Simulation summary

[r²SCAN+rVV10] NbMoSe₄ (space group P-6m2) (remark: doubtful: it includes the strain energy of another functional's geometry): enthalpy of formation = -0.85 eV per atom
[GW (G₀W₀@PBE)] Mg3SbH3 (space group Pm-3m): calculated lowest direct band-gap energy E_dir = 2.546 eV
[DFT (PBE)] PtAgCuAl (space group Pmmm), at 3 GPa: D(E) averaged from about 0.2 eV below to about 0.2 eV above EF = 0.366 states/eV per atom, average electron speed at the Fermi level = 7.093 10⁵ m/s
[HSE06@PBE] calcite-type NaNO₃, at 2 GPa: calculated E_gap = 5.25 eV
[PET-MAD-S 1.6 (machine-learned potential)] PbSiGe₂ (space group P-4m2), (001) plane strained biaxially by +1%: average volume per atom = 26.5 Å³ per atom
[DFT (PBEsol)] MnPd (space group R-3m) (remark: not the ground state): net spin moment = 2.05 μB per atom
[MEAM (force field)] wurtzite AlN (space group P6₃mc), (10-10) plane strained biaxially by -1%: average volume per atom = 10.4 Å³ per atom; vs measured: unstrained AlN (P63mc): volume 10.43 Å³/atom (diffraction)
[DFT (LDA)] Ge₄STe₃ (space group Pm), (010) plane strained biaxially by +4.5%: average volume per atom = 25.9 Å³ per atom